Computed values

ZrAuSb (Pnma); DFT-HSE06; DOS within ~0.4 eV of EF 0.302 states/eV per atom
cesium manganese iron chloride CsMnFeCl6 (P-31c, #163); WC (remark: not the ground state; doubtful: the smearing may have much effect on the result); largest atomic spin magnetic moment 4.469 μ_B
intermetallic La2Pt3Ag3 (Amm2, #38), +2.4% isotropic strain within the (001) plane; DFT-r2SCAN; d_max from Ag to its first coordination shell 3.486 angstrom; (001) out-of-plane strain -3.359 %
Hf4SnS6Se4 (P3m1), at 0.5 GPa; r2SCAN+rVV10; volume 23 Å³ per atom
Pb2SnMg2Se5 (I4mm); DFT-r2SCAN; electron effective mass 0.16 m_e
LuOF (R-3m, #166); DFT-r2SCAN; G_Hill 72.35 GPa; E_Hill 188.6 GPa; second-order elastic constant C11 263.0 GPa; second-order elastic constant C12 116.5 GPa; second-order elastic constant C13 114.7 GPa
Li5SbO5 (C2/m); r2SCANh; calculated band gap 4.8 eV
C12H12S4 (P2_1/c, #14); rVV10; calculated lowest direct bandgap 1.350 eV
barium strontium rhodium hydride BaSrRhH5 (Imm2, #44), +1.2% strain applied along the [100] axis; DD-PBE0; calculated band gap 0.9 eV
Pb3ZnS3Se (R3m, #160); PET-OMAD-S (machine-learned potential); lowest ω_opt(Γ) (< 0 if imaginary) 40.24 cm-1
copper lead tungsten selenide Cu6PbWSe8 (F-43m, #216); PET-OMAD-S (machine-learned potential); volume 22 Å³ per atom
intermetallic Hf7Ni6 (R-3m, #166), fixed Ti7Ni6 cell; DFT-r2SCAN; avg. NN distance rNN 2.508 angstrom; mean distance between the Hf site and its first-shell neighbors 2.787 angstrom
NiCO3 (R-3c), +1% uniaxial strain along [1-100]; DFT-r2SCAN (remark: not the ground state; doubtful); harmonic mean of the directional hole effective masses 1.687 m_e
S (Pm-3m); HISS; calculated band gap 0.0 eV [expt.: S (native sulfur, Fddd): band gap 2.6 eV (approximate)]
intermetallic V3Zn (Pm-3m, #221), ferromagnetic; DFT-r2SCAN; DOS within ~0.4 eV of EF 0.875 states/eV per atom; spin polarisation in the vicinity of the Fermi level -8.47 %; largest atomic spin magnetic moment 0.528 μ_B
barium zinc oxide Ba3Zn2O5 (Immm, #71); DFT-PBEsol (remark: doubtful: the gap is so narrow that the bands may be inverted); harmonic mean of the directional hole effective masses 1.666 m_e
intermetallic W2Co3PtNi2 (Pmm2, #25); r2SCAN+rVV10; formation energy from the elements 0.1 eV atom⁻¹
intermetallic Fe10CoPd (P-1, #2); PET-OMat-S (machine-learned potential); volume 12 Å³ per atom
niobium tungsten selenide NbW3Se8 (Imm2, #44); rev-vdW-DF2; formation energy from the elements -0.6 eV atom⁻¹
NbZn4 (R-3m); DFT-HSE06; volume 16 Å³ per atom
AuIn2 (Fm-3m), +3.6% shear strain between [001] and [110]; DFT-HSE06; calculated band gap 0.0 eV [expt.: unstrained AuIn2 (Fm-3m): band gap 0 eV (a metal, no gap)]
magnesium technetium fluoride MgTcF6 (R-3, #148), at 20 GPa; MS0 (remark: doubtful: the average over energy may be far from the value at the Fermi level itself, and can even change the other way); DOS within ~0.2 eV of EF 1.240 states/eV per atom
AsTe (Fm-3m, #225), -0.5% strain applied along the [001] axis; HISS+SOC; DOS within ~0.2 eV of EF 0.444 states/eV per atom; average band velocity magnitude at EF 16.48 10⁵ m/s; energy difference ΔE with respect to the unstrained lattice 0.269 meV atom⁻¹; uniaxial tensile stress (negative in compression) -0.715 GPa
CsTaAs2O8 (C2/m, #12), -1% isotropic strain within the (010) plane; DFT-HSE06; d_max from As to its first coordination shell 1.706 angstrom; (010) out-of-plane strain 0.315 %
intermetallic Co4CuAl3 (R-3m, #166), fixed Rh4CuAl3 cell; BLYP; DOS within ~0.2 eV of EF 0.820 states/eV per atom
Ca2Pd3AgSn4 (P-4m2); MACE-MPA-0 (machine-learned potential) (remark: without LO-TO splitting); ω_max(Γ) 180 cm-1
tantalum niobium molybdenum sulfide TaNb2MoS8 (P-6m2, #187), +3% strain applied along the [1-100] axis; r2SCAN+D3(BJ); volume 19 Å³ per atom
cadmium nickel oxide CdNi3O4 (Pm-3n, #223); PBEsol+DMFT; maximum long-time d-shell magnetic moment in the paramagnetic phase 1.805 μ_B; largest unscreened (instantaneous) d-shell local moment 1.863 μ_B
ordered Cd0.25Zn0.75O (R-3m, #166), +1% isotropic strain within the (0001) plane; DFT-PBEsol (remark: doubtful: the gap is so narrow that the bands may be inverted); electron effective mass 0.14 m_e
intermetallic PtCo2 (Fd-3m, #227), all spins aligned parallel; DFT-r2SCAN; total magnetic moment per atom 1.4 μ_B/atom
Ne (Im-3m, #229), at 2 GPa; r2SCAN+D3(BJ) (remark: doubtful: two programs disagree under rVV10); volume 14 Å³ per atom
intermetallic Pt5Ni4Co (P4/mmm, #123), shear strain of +3.6% between the [110] and [001] directions; EAM (force field); energy difference ΔE with respect to the unstrained lattice 4.556 meV atom⁻¹; shear stress 3.207 GPa